Calculated properties

## orthorhombic Ru2NiSi6(100) surface in Immm, orthorhombic, 7.7 Å film
PBE results
work function Φ: 4.86 eV

## Sb4AsTe4Br, Mg dopant on a Sb site (MgSb) (site 4 of 4) in a sheet, 12.5% Mg
r2SCAN results
remark: doubtful
work function Φ: 5.52 eV

## Mo in Im-3m, (110) surface, 13.4 Å film
PBE results
work function Φ: 4.55 eV
lab value: work function 4.95 eV ((110) face)

## monoclinic ZrSnSe4 in P2/m, monoclinic, freestanding sheet, 1 layer
PBE results
work function Φ: 5.72 eV

## HfW in Pm-3m, (110) surface, 14.0 Å film
LDA results
work function Φ: 4.59 eV

## NiPt, film with its surfaces parallel to the (110) planes, about 12 Å thick ({100} on the underlying cubic axes), with Si for the outermost Pt
PBE results
work function Φ: 4.53 eV

## scandium monoselenide (ScSe), film with its surfaces parallel to the (001) planes, about 8 Å thick, with Pb for the outermost Sc
PBE results
work function Φ: 3.10 eV

## hexagonal HfZr2NbN4(11-20) surface in P-6m2, hexagonal, 4.6 Å film
PBEsol results
work function Φ: 3.70 eV

## MoPt, film with its surfaces parallel to the (001) planes, about 10 Å thick ({10-10} on the underlying hexagonal axes), with Ge for the outermost Pt
vdW-DF-cx results
work function Φ: 4.57 eV

## B20 osmium monosilicide(001) surface, 9.5 Å film
PBE results
work function Φ: 4.87 eV

## trigonal silicon ditelluride (SiTe2) in P-3m1, trigonal, freestanding sheet, 5 layers
PBE+D3(BJ) results
work function Φ: 4.73 eV

## hexagonal Ti3Pb(0001) surface in P63/mmc, hexagonal, 9.5 Å film
PBE results
work function Φ: 4.31 eV

## monoclinic CoCu(100) surface in C2/m, monoclinic, 4.0 Å film
r2SCAN results
work function Φ: 4.78 eV

## CaPd2As2 in I4/mmm, (100) surface, 6.4 Å film
LDA results
remark: doubtful
work function Φ: 4.26 eV

## cubic VCoSi(110) surface in F-43m, cubic, 7.6 Å film
r2SCAN results
work function Φ: 4.44 eV

## L12 PdAu3 in Pm-3m, (111) surface, 4.7 Å film
PBE results
work function Φ: 5.58 eV

## In2AsBi, Se substituting for As in a sheet, 11.1% Se
r2SCAN results
remark: doubtful
work function Φ: 4.26 eV

## cupric telluride (CuTe), neutral missing Cu atom (VCu) in a sheet, 32-atom cell
PBEsol results
work function Φ: 4.66 eV

## NiPd, film with its surfaces parallel to the (110) planes, about 8 Å thick ({100} on the underlying cubic axes)
PBE results
work function Φ: 4.74 eV

## rhombohedral BaPb3(0001) surface in R-3m, rhombohedral, 22.9 Å film
PBE results
work function Φ: 3.16 eV

## B2 ScRu in Pm-3m, (110) surface, 18.2 Å film
PBEsol results
work function Φ: 3.73 eV

## AuAg, film with its surfaces parallel to the (11-20) planes, about 7 Å thick, with Cu for the outermost Ag
PBE results
work function Φ: 4.83 eV

## Al3Co, film with its surfaces parallel to the (111) planes, about 11 Å thick
PBE results
work function Φ: 4.25 eV

## Heusler VMn2Al in Fm-3m, (110) surface, 4.1 Å film
PBEsol results
remark: doubtful
work function Φ: 4.62 eV